| Formula | Space group | Method | Remark | Cell volume per atom [A^3/atom] | experimental value |
|---|---|---|---|---|---|
| Ca4PS2Cl | I4/mmm, no. 139 | SevenNet-0 (machine-learned potential) | - | 25 | - |
| Zn2SSe | I-42d | TM | - | 21 | - |
| tetragonal perovskite SnSrO3 | - | rSCAN | - | 13 | SnSrO3 (Pnma): volume 13.07 Å³/atom (diffraction) |
| CuPdSc | Cmcm, no. 63 | r2SCAN | - | 16 | - |
| FeMnNi2 | P4/mmm, no. 123 | PBEsol | - | 11 | - |
| TlInCl6 | C2 | BEEF-vdW | - | 30 | - |
| Co2CrGe | Cmmm, no. 65 | PET-OMat-S (machine-learned potential) | - | 12 | - |
| GaIn4As4Sb | I-4m2, no. 119 | r2SCAN | - | 29 | - |
| Sr2BiSbO2S3 | Cm | r2SCAN | - | 22 | - |
| Ga2Ir3La3 | Cmcm, no. 63 | PET-OMat-S (machine-learned potential) | - | 23 | - |
| Sc2GaAl2N5 | F222 | PBEsol | doubtful: it relaxed to a cell whose proportions differ from the given one's by over 8% | 12 | - |
| Ge8Sn4SeSTe10 | Cm, no. 8 | MACE-MPA-0 (machine-learned potential) | - | 29 | - |